Compound	Space group	Case	Functional	Remark	Result	experiment
AgBaF6	R-3m, No. 166	-	PBEsol	-	density of states within about 0.2 eV of the Fermi energy 0.640 states/eV per atom	-
MnKAs	P4/nmm, No. 129	on the lattice of BaMnAs	rev-vdW-DF2	-	density of states within about 0.2 eV of the Fermi energy 0.755 states/eV per atom; electron spin polarization in an energy window around EF -32.66 %; largest local spin magnetic moment μ_spin 1.961 Bohr magnetons	unstrained MnKAs (P4/nmm): ordered moment = 4.03 μB (powder, for Mn, 14 K, neutron diffraction)
Al2Pt2Co	Imm2, No. 44	-	LAK	-	density of states within about 0.2 eV of the Fermi energy 0.534 states/eV per atom	-
Ru3Mo4	I4/mmm	on the lattice of W3Mo4	HSEsol	-	density of states within about 0.2 eV of the Fermi energy 0.764 states/eV per atom	-
TiV2Si2C5	P3m1, No. 156	+0.5% biaxial strain in the (0001) plane	LDA	doubtful: the average over energy may be far from the value at the Fermi level itself, and can even change the other way	density of states within about 0.2 eV of the Fermi energy 0.485 states/eV per atom	-
Cu3Nb	Fm-3m, No. 225	-	TM	-	density of states within about 0.2 eV of the Fermi energy 0.375 states/eV per atom; mean Fermi speed 3.975 10⁵ m/s	-
Mn2YbGe2	I4/mmm, No. 139	-	PBEsol+SOC	not the ground state; 4f moments left out	density of states within about 0.2 eV of the Fermi energy 0.613 states/eV per atom; largest local spin magnetic moment μ_spin 2.096 Bohr magnetons; magnitude of the largest atomic orbital magnetic moment 0.022 Bohr magnetons	ordered moment = 3.03 μB (for Mn, at 10 K, by neutron diffraction, on a powder)
Ir6WTa	P-6m2, No. 187	-	PBEsol	-	density of states within about 0.2 eV of the Fermi energy 0.466 states/eV per atom	-
Al6Ga2Mn	P-62m, No. 189	+1% uniaxial strain along [0001]	mBEEF	-	density of states within about 0.2 eV of the Fermi energy 0.311 states/eV per atom; strain energy 0.711 meV/atom; uniaxial stress σ (positive in tension) 0.814 GPa	-
Pt5Ta4	I4/mmm, No. 139	-	HSE06	-	density of states within about 0.2 eV of the Fermi energy 0.688 states/eV per atom	-
Ga2PdSc2	P4/mbm, No. 127	-	LDA	-	density of states within about 0.2 eV of the Fermi energy 0.652 states/eV per atom	-
W7Si	Fmmm	-	r2SCAN	-	density of states within about 0.2 eV of the Fermi energy 0.428 states/eV per atom	-
WCo7	Fm-3m	-1% biaxial strain in the (001) plane	PBEsol	-	density of states within about 0.2 eV of the Fermi energy 1.056 states/eV per atom; electron spin polarization in an energy window around EF -44.66 %; largest local spin magnetic moment μ_spin 1.784 Bohr magnetons; spin-orbit-induced magnetic anisotropy energy (positive for an easy axis) 0.035 meV/atom; MCA energy density (+ easy axis, − easy plane) 0.520 MJ/m³; orbital part of the moment on the most strongly magnetic element 0.052 Bohr magnetons	-
PdCuSc3	P2/m, No. 10	-	r2SCAN	-	density of states within about 0.2 eV of the Fermi energy 0.849 states/eV per atom	-
ruthenium monosilicide (RuSi)	P4/nmm, No. 129	-	LDA	-	density of states within about 0.2 eV of the Fermi energy 0.480 states/eV per atom; mean Fermi speed 3.946 10⁵ m/s	-
ordered InAs0.25Sb0.75	R3m, No. 160	-	PBEsol	-	density of states within about 0.2 eV of the Fermi energy 0.047 states/eV per atom	-